| crystal | space group | case | method | V/N [A^3/atom] | expt. |
|---|---|---|---|---|---|
| GaPbTlH6 | P3m1 | - | r2SCAN | 14.0 | - |
| WC-type ZrS | P-6m2 | -2% biaxial strain in the (10-10) plane | LDA | 16.7 | unstrained ZrS (P4/nmm): volume 19.88 Å³/atom (diffraction) |